Simulation summary

Compound & Space group & System & Functional & Remark & Result & measured \\
\hline
Al8P6AsSb & Amm2 & neutral As-on-P antisite (site 3 of 3), 32-atom cell & GW (G₀W₀@PBE) & - & calculated largest eigenvalue gap in the neighborhood of the Fermi level 1.511 eV; calculated HOMO-LUMO gap 1.511 eV & - \\
AgPd4Ca2Sb3 & P-4m2, #115 & indium-for-palladium substitution (site 1 of 3), 12.5% In doping & WC & - & N(E) within ~0.4 eV of E_F 0.427 states/eV per atom & - \\
CoAl5 & I4/mcm & neutral Co-on-Al antisite (9-fold site), 24-atom cell, Co-rich & PET-OMat-S (machine-learned potential) & - & ΔE_f 0.1 eV & - \\
Ru2MoHf3 & P4/mmm, #123 & (110) slab, 11.4 Å thin film & DFT (r2SCAN) & - & vacuum work function 4.3 eV & - \\
ReCs3O4 & I-42m, #121 & (100) slab, 13.4 Å thin film & DFT-PBEsol & - & surface energy per unit area 0.2 J m⁻² & - \\
HfTiMoPd & P4mm & - & BLYP & doubtful: it includes the strain energy of another functional's geometry & ΔE_f -0.4 eV atom⁻¹ & - \\
Au2NiFe & P4mm, #99 & palladium-for-nickel substitution, substitution level 1/8 & hybrid DFT (HSE06) & - & N(E) within ~0.4 eV of E_F 0.307 states/eV per atom; spin polarisation near the Fermi level -29.43 %; total spin moment per cell 32.01 Bohr magnetons; largest atomic spin magnetic moment 3.444 Bohr magnetons & - \\
Fe3Co2 & I4/mmm & (001) surface, 14.1 Å film & DFT (r2SCAN) & - & vacuum work function 3.8 eV & - \\
Tc2P3 & C2/m, #12 & neutral phosphorus vacancy (site 3 of 3), simulation box of 30 atoms & r2SCAN+rVV10 & - & N(E) within ~0.4 eV of E_F 0.400 states/eV per atom & - \\
YAgAl4Ge2 & R-3m & (10-10) surface, 4.9 Å film & DFT-PBEsol & - & vacuum work function 4.6 eV & - \\
BiAlTe3 & P21/m & - & hybrid DFT (HSE06) & doubtful: it includes the strain energy of another functional's geometry & ΔE_f -0.3 eV atom⁻¹ & - \\
NiNb8 & I4/mmm, #139 & (110) slab, 20.3 Å thin film & r2SCAN+rVV10 & - & surface energy per unit area 2.7 J m⁻² & - \\
Sn2Ir2Ba & Fddd, #70 & - & PET-OMAD-S (machine-learned potential) & - & lowest zone-center optical phonon frequency (negative if imaginary) 27.21 cm⁻¹ & - \\
TiVMoCo & P4mm & Au substituting for Co, 1 in 8 & EV93 & - & N(E) within ~0.4 eV of E_F 0.992 states/eV per atom & - \\
CuGaO2 (copper gallium oxide) & Pna2_1, #33 & - & DFT (r2SCAN) & - & unit-cell edge length a 5.348 Å; cell parameter along the b axis 6.492 Å; c lattice constant 5.423 Å & a = 5.46, b = 6.61, c = 5.274 Å (293 K, diffraction, on the paper's own axes) \\
Al6Rh2NiCo2Ru & Pmm2, #25 & - & MACE-MPA-0 (machine-learned potential) & - & average volume per atom 13 Å³ per atom & - \\
Zn4Sc3Si2 & P31m, #157 & indium-for-silicon substitution, substitution level 1/6 & r2SCAN+SOC & - & substitutional energy 1.0 eV & - \\
TiMnCoGe & F-43m & (110) surface, 6.1 Å film & DFT-PBEsol & - & vacuum work function 4.5 eV & - \\
ordered Sr0.25Ca0.75O & Pm-3m, #221 & rubidium-for-strontium substitution, substitution level 1/8 & hybrid DFT (HSE06) & - & calculated largest eigenvalue gap in the neighborhood of the Fermi level 4.237 eV; calculated HOMO-LUMO gap 0.000 eV; total spin moment per cell 1 Bohr magnetons; largest atomic spin magnetic moment 0.168 Bohr magnetons & - \\
Ni3Ti3GeSi2 & - & (10-10) film, ≈10-Å-thick layer, indices in the ordered crystal's lattice basis & DFT (r2SCAN) & - & vacuum work function 3.6 eV & - \\
beta-HgS & F-43m & Bi substituting for S, 1 in 16 & hybrid DFT (HSE06) & - & calculated largest eigenvalue gap in the neighborhood of the Fermi level 0.284 eV; calculated HOMO-LUMO gap 0.000 eV & HgS (F-43m): optical gap = 0.54 eV (film, absorption edge from transmission and reflection) \\
PdRh5Mn6 & Cmmm, #65 & - & MACE-MPA-0 (machine-learned potential) & without LO-TO splitting & highest optical phonon frequency at Γ 254 cm⁻¹ & - \\
Cr2AlC (chromium aluminum carbide) & R-3m, #166 & gallium-for-aluminum substitution, substitution level 1/7 & DFT (r2SCAN) & - & N(E) within ~0.4 eV of E_F 0.632 states/eV per atom; spin polarisation near the Fermi level -17.05 %; total spin moment per cell 12.49 Bohr magnetons; largest atomic spin magnetic moment 1.323 Bohr magnetons & - \\
CoB2SnO6 & R-3 & N substituting for O, 1 in 18 & GW (G₀W₀@r2SCAN) & - & calculated HOMO-LUMO gap 2.422 eV & - \\
Ga4Pt4La3 & C2/m, #12 & - & hybrid DFT (HSE06) & - & N(E) within ~0.4 eV of E_F 0.401 states/eV per atom & - \\
TaTe4 (tantalum tetratelluride) & C2/c, #15 & palladium-for-tantalum substitution, substitution level 1/6 & DFT (r2SCAN) & doubtful & substitutional energy 1.5 eV & - \\
Nb3Au2 & I4/mmm & Pt substituting for Nb (next to 2 Au and 12 Nb), 1 in 15 & DFT-PBEsol & - & N(E) within ~0.4 eV of E_F 0.711 states/eV per atom & - \\
SnPb5SeS5 & Pm, #6 & - & hybrid DFT (HSE06) & - & theoretical density 7.185 g/cm^3; mean nearest-neighbor separation 2.869 Å; unit-cell edge length a 7.354 Å; cell parameter along the b axis 4.223 Å; c lattice constant 10.38 Å; conventional unit-cell parameter β 90.33 deg & - \\
Ga4AlSb5 & I-4 & neutral Sb vacancy (next to 4 Ga), 30-atom cell, from the pure elements & MACE-MPA-0 (machine-learned potential) & - & ΔE_f 2.5 eV & - \\
Sn3K2Te5 & C2/m, #12 & (100) slab, 20.4 Å thin film & SCAN & - & CBM depth below vacuum 3.8 eV & - \\
ordered Ga0.2Al0.8N & Cm, #8 & neutral fluorine interstitial, vs. pure elements, 50 atoms/cell & DFT (r2SCAN) & - & ΔE_f 1.3 eV & - \\
BiYO3 & R-3, #148 & (0001) slab, 9.8 Å thin film & MS0 & - & CBM depth below vacuum 3.4 eV & - \\